compound & space group & case & theory & remark & result & measured \\
\hline
ZnTe & F-43m & - & PBE & - & unit-cell edge length a 6.180 Å; density 5.429 g/cm³; average distance from each atom to its closest neighbor 2.676 Å; distance from zinc to the closest atom in its first coordination shell 2.676 Å; maximum first-shell Zn–neighbour separation r_max 2.676 Å & a = 6.1 Å (cubic), density = 5.639 g/cm³ (zincblende) \\
AlZn2Ni3 & P4/mmm & - & PBE & - & unit-cell edge length a 2.781 Å; cell length c 9.404 Å; density 7.619 g/cm³; average distance from each atom to its closest neighbor 2.499 Å; distance from aluminum to the closest atom in its first coordination shell 2.475 Å; maximum first-shell Al–neighbour separation r_max 2.781 Å & - \\
Pt2SnS6 & - & 2D sheet & PBE & - & unit-cell edge length a 6.247 Å; average distance from each atom to its closest neighbor 2.426 Å; thickness between the outermost atoms 2.630 Å & - \\
monoclinic In2Ge2O7 & - & uniaxial strain ε = -1% along [010] & PBEsol & - & unit-cell edge length a 6.680 Å; b-axis length 8.780 Å; cell length c 4.974 Å; density 5.663 g/cm³; average distance from each atom to its closest neighbor 1.821 Å; distance from indium to the closest atom in its first coordination shell 2.122 Å & In2Ge2O7 (C2/m): a = 6.647, b = 8.773, c = 4.918 Å (300 K, X-ray diffraction, on the paper's own axes) \\
alpha-quartz-type GaAsO4 & P3_121 & - & PBEsol & - & unit-cell edge length a 5.005 Å; cell length c 11.49 Å; density 4.169 g/cm³; average distance from each atom to its closest neighbor 1.729 Å; distance from oxygen to the closest atom in its first coordination shell 1.706 Å; maximum first-shell O–neighbour separation r_max 1.843 Å & a = 4.986, c = 11.375 Å (α-quartz structure, 173 K, diffraction), density = 4.2 g/cm³ (hexagonal) \\
NiSnPF & P4/mmm & at a pressure of 4 GPa & PBE & - & unit-cell edge length a 3.831 Å; cell length c 4.462 Å; density 5.767 g/cm³; average distance from each atom to its closest neighbor 2.231 Å; distance from tin to the closest atom in its first coordination shell 2.231 Å; maximum first-shell Sn–neighbour separation r_max 2.231 Å & - \\
Ga4ScYN6 & Cm & -0.8% (100) biaxial strain & r2SCAN & - & unit-cell edge length a 5.869 Å; b-axis length 10.03 Å; cell length c 5.180 Å; density 5.409 g/cm³; average distance from each atom to its closest neighbor 1.983 Å; distance from scandium to the closest atom in its first coordination shell 2.112 Å & - \\
MnGeO3 & R3c & at a pressure of 10 GPa & r2SCAN & not the ground state & unit-cell edge length a 5.084 Å; cell length c 12.70 Å; density 6.156 g/cm³; average distance from each atom to its closest neighbor 1.896 Å; distance from germanium to the closest atom in its first coordination shell 1.858 Å; maximum first-shell Ge–neighbour separation r_max 1.912 Å & MnGeO3 (orthopyroxene (enstatite type), Pbca) at ambient pressure: density = 4.777 g/cm³ (X-ray lattice constants) \\